{"compound": "Ba2AlNbO6", "space_group": "Fm-3m", "method": "vdW-DF3-opt1", "Poisson's ratio (Voigt–Reuss–Hill average)": 0.245, "polycrystalline longitudinal sound velocity [km s⁻¹]": 6.971, "speed of sound (shear waves, polycrystal) [km s⁻¹]": 4.049, "elastic-constant Debye temperature TD [K]": 574.3}
{"compound": "KBaP", "space_group": "F-43m", "method": "HSE06", "Poisson's ratio (Voigt–Reuss–Hill average)": 0.290, "polycrystalline longitudinal sound velocity [km s⁻¹]": 3.770, "speed of sound (shear waves, polycrystal) [km s⁻¹]": 2.049, "elastic-constant Debye temperature TD [K]": 204.2}
{"compound": "YLaSi₂", "space_group": "Amm2, orthorhombic", "method": "PBEsol", "Poisson's ratio (Voigt–Reuss–Hill average)": 0.241, "polycrystalline longitudinal sound velocity [km s⁻¹]": 5.431, "speed of sound (shear waves, polycrystal) [km s⁻¹]": 3.173, "elastic-constant Debye temperature TD [K]": 368.1}
{"compound": "HfAu₃S₄", "space_group": "P4̄3m, cubic", "method": "PBEsol", "Poisson's ratio (Voigt–Reuss–Hill average)": 0.299, "polycrystalline longitudinal sound velocity [km s⁻¹]": 2.598, "speed of sound (shear waves, polycrystal) [km s⁻¹]": 1.391, "elastic-constant Debye temperature TD [K]": 157.3}
{"compound": "ordered Ta₀.₅Nb₀.₅Mo", "space_group": "Pm, monoclinic", "method": "PBEsol", "Poisson's ratio (Voigt–Reuss–Hill average)": 0.340, "polycrystalline longitudinal sound velocity [km s⁻¹]": 5.434, "speed of sound (shear waves, polycrystal) [km s⁻¹]": 2.676, "elastic-constant Debye temperature TD [K]": 352.6}
{"compound": "CuAg", "space_group": "Pmmn", "method": "PBEsol", "Poisson's ratio (Voigt–Reuss–Hill average)": 0.383, "polycrystalline longitudinal sound velocity [km s⁻¹]": 4.267, "speed of sound (shear waves, polycrystal) [km s⁻¹]": 1.860, "elastic-constant Debye temperature TD [K]": 258.4}
{"compound": "Ti6ZnSn", "space_group": "Pm-3", "method": "HSEsol", "Poisson's ratio (Voigt–Reuss–Hill average)": 0.266, "polycrystalline longitudinal sound velocity [km s⁻¹]": 6.159, "speed of sound (shear waves, polycrystal) [km s⁻¹]": 3.477, "elastic-constant Debye temperature TD [K]": 452.8}
{"compound": "gallium antimonide", "system": "at 4 GPa", "method": "PBEsol", "Poisson's ratio (Voigt–Reuss–Hill average)": 0.297, "polycrystalline longitudinal sound velocity [km s⁻¹]": 4.401, "speed of sound (shear waves, polycrystal) [km s⁻¹]": 2.364, "elastic-constant Debye temperature TD [K]": 262.8, "experiment": "GaSb (F-43m): Debye temperature = 269 K (from the low-temperature elastic constants, on a single crystal); GaSb (F-43m) at ambient pressure: longitudinal speed of sound = 4.3 km/s, transverse speed of sound = 2.52 km/s; GaSb (zincblende, F-43m) at ambient pressure: Poisson's ratio = 0.31"}
{"compound": "cubic perovskite cesium magnesium chloride", "method": "PBEsol", "Poisson's ratio (Voigt–Reuss–Hill average)": 0.245, "polycrystalline longitudinal sound velocity [km s⁻¹]": 4.338, "speed of sound (shear waves, polycrystal) [km s⁻¹]": 2.522, "elastic-constant Debye temperature TD [K]": 283.3}
{"compound": "V6SiAs", "space_group": "Pm-3", "method": "PBEsol", "Poisson's ratio (Voigt–Reuss–Hill average)": 0.300, "polycrystalline longitudinal sound velocity [km s⁻¹]": 7.114, "speed of sound (shear waves, polycrystal) [km s⁻¹]": 3.803, "elastic-constant Debye temperature TD [K]": 542.5}
{"compound": "Ti₃InB", "space_group": "Pm3̄m, cubic", "method": "optPBE-vdW", "Poisson's ratio (Voigt–Reuss–Hill average)": 0.208, "polycrystalline longitudinal sound velocity [km s⁻¹]": 6.647, "speed of sound (shear waves, polycrystal) [km s⁻¹]": 4.034, "elastic-constant Debye temperature TD [K]": 522.8}
{"compound": "Ba₂ScSnO₆", "space_group": "Fm3̄m, cubic", "method": "r2SCAN", "Poisson's ratio (Voigt–Reuss–Hill average)": 0.273, "polycrystalline longitudinal sound velocity [km s⁻¹]": 6.285, "speed of sound (shear waves, polycrystal) [km s⁻¹]": 3.510, "elastic-constant Debye temperature TD [K]": 477.8}
{"compound": "ordered CsCd₀.₅Zn₀.₅F₃", "space_group": "Fm3̄m, cubic", "method": "PET-MAD-S 1.6 (machine-learned potential)", "Poisson's ratio (Voigt–Reuss–Hill average)": 0.306, "polycrystalline longitudinal sound velocity [km s⁻¹]": 4.401, "speed of sound (shear waves, polycrystal) [km s⁻¹]": 2.327, "elastic-constant Debye temperature TD [K]": 305.4}
{"compound": "La₃ScO", "space_group": "Pm3̄m, cubic", "method": "LDA", "Poisson's ratio (Voigt–Reuss–Hill average)": 0.273, "polycrystalline longitudinal sound velocity [km s⁻¹]": 4.250, "speed of sound (shear waves, polycrystal) [km s⁻¹]": 2.376, "elastic-constant Debye temperature TD [K]": 270.3}
{"compound": "W3In", "space_group": "Pm-3n", "method": "HSE12s", "Poisson's ratio (Voigt–Reuss–Hill average)": 0.300, "polycrystalline longitudinal sound velocity [km s⁻¹]": 5.052, "speed of sound (shear waves, polycrystal) [km s⁻¹]": 2.699, "elastic-constant Debye temperature TD [K]": 352.8}
{"compound": "Sr2YAuO6", "space_group": "Fm-3m", "method": "optPBE-vdW", "Poisson's ratio (Voigt–Reuss–Hill average)": 0.293, "polycrystalline longitudinal sound velocity [km s⁻¹]": 5.823, "speed of sound (shear waves, polycrystal) [km s⁻¹]": 3.148, "elastic-constant Debye temperature TD [K]": 428.8}
{"compound": "NbCo₄Ga", "space_group": "F4̄3m, cubic", "method": "PBEsol", "Poisson's ratio (Voigt–Reuss–Hill average)": 0.331, "polycrystalline longitudinal sound velocity [km s⁻¹]": 6.249, "speed of sound (shear waves, polycrystal) [km s⁻¹]": 3.142, "elastic-constant Debye temperature TD [K]": 461.3}
{"compound": "La₃CaAu", "space_group": "Pm3̄m, cubic", "method": "PBEsol", "Poisson's ratio (Voigt–Reuss–Hill average)": 0.446, "polycrystalline longitudinal sound velocity [km s⁻¹]": 2.851, "speed of sound (shear waves, polycrystal) [km s⁻¹]": 0.894, "elastic-constant Debye temperature TD [K]": 88.76}
{"compound": "vacancy-ordered double perovskite rubidium hexachlorostannate", "method": "PBEsol", "Poisson's ratio (Voigt–Reuss–Hill average)": 0.272, "polycrystalline longitudinal sound velocity [km s⁻¹]": 2.628, "speed of sound (shear waves, polycrystal) [km s⁻¹]": 1.471, "elastic-constant Debye temperature TD [K]": 159.5}
{"compound": "Ti₆PdCu", "space_group": "Pm3̄, cubic", "method": "PBEsol", "Poisson's ratio (Voigt–Reuss–Hill average)": 0.346, "polycrystalline longitudinal sound velocity [km s⁻¹]": 5.755, "speed of sound (shear waves, polycrystal) [km s⁻¹]": 2.794, "elastic-constant Debye temperature TD [K]": 376.8}
{"compound": "WIr₇", "space_group": "Fm3̄m, cubic", "method": "HSEsol", "Poisson's ratio (Voigt–Reuss–Hill average)": 0.224, "polycrystalline longitudinal sound velocity [km s⁻¹]": 5.908, "speed of sound (shear waves, polycrystal) [km s⁻¹]": 3.523, "elastic-constant Debye temperature TD [K]": 482.9}
{"compound": "Mo₃Mn", "space_group": "Cmmm, orthorhombic", "method": "PBEsol", "Poisson's ratio (Voigt–Reuss–Hill average)": 0.311, "polycrystalline longitudinal sound velocity [km s⁻¹]": 6.431, "speed of sound (shear waves, polycrystal) [km s⁻¹]": 3.371, "elastic-constant Debye temperature TD [K]": 462.4}
{"compound": "PtAgCu₂", "space_group": "Cmmm, orthorhombic", "method": "PBEsol", "Poisson's ratio (Voigt–Reuss–Hill average)": 0.357, "polycrystalline longitudinal sound velocity [km s⁻¹]": 4.452, "speed of sound (shear waves, polycrystal) [km s⁻¹]": 2.101, "elastic-constant Debye temperature TD [K]": 295.4}
{"compound": "tricalcium silicate", "space_group": "P4̄3m, cubic", "method": "rigid-ion Morse (force field)", "Poisson's ratio (Voigt–Reuss–Hill average)": 0.345, "polycrystalline longitudinal sound velocity [km s⁻¹]": 6.978, "speed of sound (shear waves, polycrystal) [km s⁻¹]": 3.397, "elastic-constant Debye temperature TD [K]": 471.9}
{"compound": "ordered ZnTe₀.₂₅Se₀.₇₅", "space_group": "Cm, monoclinic", "method": "r2SCAN", "Poisson's ratio (Voigt–Reuss–Hill average)": 0.244, "polycrystalline longitudinal sound velocity [km s⁻¹]": 2.629, "speed of sound (shear waves, polycrystal) [km s⁻¹]": 1.530, "elastic-constant Debye temperature TD [K]": 167.5}
{"compound": "Na3PSe3S", "space_group": "R3m", "method": "PBEsol", "remark": "doubtful: two programs disagree under PBEsol", "Poisson's ratio (Voigt–Reuss–Hill average)": 0.329, "speed of sound (shear waves, polycrystal) [km s⁻¹]": 1.641, "elastic-constant Debye temperature TD [K]": 192.3}
{"compound": "LaScIn₄", "space_group": "P6/mmm, hexagonal", "method": "PBEsol", "Poisson's ratio (Voigt–Reuss–Hill average)": 0.275, "polycrystalline longitudinal sound velocity [km s⁻¹]": 3.880, "speed of sound (shear waves, polycrystal) [km s⁻¹]": 2.160, "elastic-constant Debye temperature TD [K]": 245.9}
{"compound": "NiAl", "space_group": "P213", "method": "r2SCAN", "Poisson's ratio (Voigt–Reuss–Hill average)": 0.272, "polycrystalline longitudinal sound velocity [km s⁻¹]": 7.006, "speed of sound (shear waves, polycrystal) [km s⁻¹]": 3.921, "elastic-constant Debye temperature TD [K]": 567.9, "experiment": "NiAl (Pm-3m): Poisson's ratio = 0.318 (ultrasonic pulse-echo)"}
{"compound": "cubic double perovskite strontium aluminum tantalate", "method": "PBEsol", "Poisson's ratio (Voigt–Reuss–Hill average)": 0.241, "polycrystalline longitudinal sound velocity [km s⁻¹]": 7.054, "speed of sound (shear waves, polycrystal) [km s⁻¹]": 4.118, "elastic-constant Debye temperature TD [K]": 597.9}
{"compound": "cubic calcium stannate", "method": "PBEsol", "Poisson's ratio (Voigt–Reuss–Hill average)": 0.270, "polycrystalline longitudinal sound velocity [km s⁻¹]": 7.272, "speed of sound (shear waves, polycrystal) [km s⁻¹]": 4.080, "elastic-constant Debye temperature TD [K]": 574.5, "experiment": "CaSnO3 (orthorhombic, Pnma): longitudinal speed of sound = 6.97 km/s (polycrystal); CaSnO3 (perovskite structure, Pnma): transverse speed of sound = 3.87 km/s (polycrystal)"}
{"compound": "SrAgSCl", "space_group": "P4/nmm", "method": "PBEsol", "remark": "doubtful: two programs disagree under PBEsol", "Poisson's ratio (Voigt–Reuss–Hill average)": 0.329, "polycrystalline longitudinal sound velocity [km s⁻¹]": 3.840, "speed of sound (shear waves, polycrystal) [km s⁻¹]": 1.940, "elastic-constant Debye temperature TD [K]": 231.2}
{"compound": "Ca₃ZnO", "space_group": "Pm3̄m, cubic", "method": "PBEsol", "Poisson's ratio (Voigt–Reuss–Hill average)": 0.224, "polycrystalline longitudinal sound velocity [km s⁻¹]": 5.603, "speed of sound (shear waves, polycrystal) [km s⁻¹]": 3.340, "elastic-constant Debye temperature TD [K]": 395.0}